DFT results

Compound & Functional & Volume [Å³ per atom] & expt. \\
\hline
wurtzite-stannite Cu2MgSiSe4 & r2SCAN meta-GGA & 22.0 & volume = 21.98 Å³/atom (293 K, diffraction) \\